tetragonal zirconium oxide in P4₂/nmc | LDA | volume: 10.8 Å^3/atom [experiment: volume = 11.13 Å³/atom (diffraction)]
trigonal PtLaI in P-3m1, +2.25% biaxial strain in the (0001) plane, other dimensions held | r2SCAN+D3(BJ) (remark: without LO-TO splitting) | ω_max(Γ): 163 cm^-1